Al2Ga2PSb3 in Amm2, P = 1 GPa by HSE06@PBE -> calculated smallest direct gap 0.841 eV
Ge3Si3N8 in Pm, +1% uniaxial strain along [001], other dimensions held by rev-vdW-DF2 -> calculated smallest direct gap 3.080 eV
AlBN2 in Pmc2_1 by GW (G₀W₀@PBE) -> calculated smallest direct gap 6.218 eV
zinc-blende gallium antimonide, +2% axial strain in the [110] direction by B3LYP -> calculated smallest direct gap 0.605 eV; vs experimental value: unstrained GaSb (zinc-blende, F-43m): band gap 0.68 eV (direct)
PbSn3O4, freestanding sheet, uniaxial ε = +1.2% along the shortest lattice translation by HSE06@PBE -> calculated smallest direct gap 3.564 eV
KLaHf2O6 in Pmm2 by HSE06 hybrid DFT -> calculated smallest direct gap 5.360 eV
ScAlN2 in P3m1, P = 9 GPa by HSE06 hybrid DFT -> calculated smallest direct gap 4.592 eV
Y2GaAlN4 in P3m1 by DFT (PBE) -> calculated smallest direct gap 1.546 eV
BAlP2 in P-4m2, +3% shear deformation between [110] and [001] by HSE06@PBE -> calculated smallest direct gap 1.440 eV
diaspore-type HScO2 by HSE06 hybrid DFT -> calculated smallest direct gap 6.521 eV
AlIn2GaO6 in R3, (0001) in-plane biaxial strain of -4.5% by PBE+D3(BJ) -> calculated smallest direct gap 2.438 eV
aluminum antimonate in P3_121 by HSE06 hybrid DFT -> calculated smallest direct gap 4.487 eV
K2TaNbO6 in Fm-3m by r2SCAN meta-GGA -> calculated smallest direct gap 2.243 eV
Ga8TeSe7 in P3m1, (0001) in-plane biaxial strain of -1.6% by PBE+D3(BJ) -> calculated smallest direct gap 0.573 eV
lanthanum lutetium oxide in P3m1 by HSE06@PBE -> calculated smallest direct gap 6.417 eV; vs experimental value: LaLuO3 (Pnma): optical gap 5.6 eV (at an unstated temperature, on a single crystal)
CaMg2Bi2 in P-3m1, +1% uniaxial strain along [1-100] by r2SCAN meta-GGA -> calculated smallest direct gap 1.077 eV
beryllium carbide in Fm-3m by PBEsol+D3 -> calculated smallest direct gap 4.212 eV
rock-salt rubidium bromide, -1% axial strain in the [001] direction by HSE06@PBE -> calculated smallest direct gap 5.461 eV; vs experimental value: unstrained RbBr (NaCl structure, Fm-3m): band gap 7.2 eV
hexagonal lanthanum oxysulfide, (11-20) in-plane biaxial strain of -1.2% by optB88-vdW -> calculated smallest direct gap 3.497 eV
CdZnS2 in R3m by PBE0@PBE -> calculated smallest direct gap 3.092 eV
Cu2ScAlO4 in P-3m1 by HSE06 hybrid DFT -> calculated smallest direct gap 3.653 eV
B3PAs2 in Imm2, +2.4% biaxial strain in the (100) plane, other dimensions held by r2SCAN meta-GGA -> calculated smallest direct gap 1.978 eV
AuSi2N3 in Cmc2_1, (100) plane strained biaxially by +2.4%, remaining dimensions unchanged by HSE06@PBE -> calculated smallest direct gap 2.811 eV
W3MoSe6Te2 in Pmm2, -2% axial strain in the [001] direction by GW (G₀W₀@PBE) -> calculated smallest direct gap 1.139 eV
CuBiSCl2 in Cmcm, -2% uniaxial strain along [010] by DFT (PBEsol) -> calculated smallest direct gap 0.509 eV; vs experimental value: CuBiSCl2 (Cmcm): optical gap 1.25 eV (at an unstated temperature, by diffuse reflectance, on a polycrystalline sample)
gallium telluride, freestanding sheet by PBEsol+D3 -> calculated smallest direct gap 1.392 eV
HYO2 in Pmn21 by PBE0@PBE -> calculated smallest direct gap 7.355 eV
SnSiC2 in P-4m2, (100) plane strained biaxially by +1%, remaining dimensions unchanged by GW (G₀W₀@PBE) -> calculated smallest direct gap 2.553 eV
In2AlN3 in Immm by GW (G₀W₀@PBE) -> calculated smallest direct gap 1.886 eV
CsLi3S2 in P-3m1 by r2SCAN meta-GGA -> calculated smallest direct gap 3.308 eV
wittichenite (Cu3BiS3), (100) in-plane biaxial strain of -3.6% by HSE06 hybrid DFT -> calculated smallest direct gap 1.239 eV; vs experimental value: Cu3BiS3 (P212121): smallest direct gap 1.18 eV (film, 80 K, optical absorption onset)
YLuO3 in P6_3/mmc by DFT-LDA -> calculated smallest direct gap 3.065 eV